Crystal; Symmetry; lab value; Functional; Remark; ΔH_f [eV/atom]
CuAsS; Pmn21; CuAsS (Pnma): formation enthalpy -64.3 kJ/mol (at 298 K, by electromotive force measurements); DFT (PBEsol); -; -0.12
Cd7S2Se3Te2; R3m; -; AM05; doubtful: it includes the strain energy of another functional's geometry; -0.51
Ba2MgCd3Sb4; C222; -; DFT (r2SCAN); -; -0.71
Sr3Ga2SnSi; Imm2; -; r2SCAN+SOC; -; -0.64
Ti2Al; Cmcm; -; r2SCAN+D3(BJ); -; -0.34
BePb4SSe4; R3m; -; MACE-MPA-0 (machine-learned potential); -; -0.41
SrLaZn3In; P3m1; -; DFT (PBEsol); -; -0.34
La3RuSb; Pm-3m; -; MACE-MPA-0 (machine-learned potential); -; -0.55
Ta2ZrN3; P63/mmc; -; PET-MAD-S 1.6 (machine-learned potential); -; -1.23
In2NiCu; P4/mmm; -; r2SCAN+rVV10; -; -0.03
Rb2CsKAg4Te4; C2/m; -; AM05; doubtful: it includes the strain energy of another functional's geometry; -0.60
Cs3FCl2; P-3m1; -; DFT (PBEsol); -; -2.21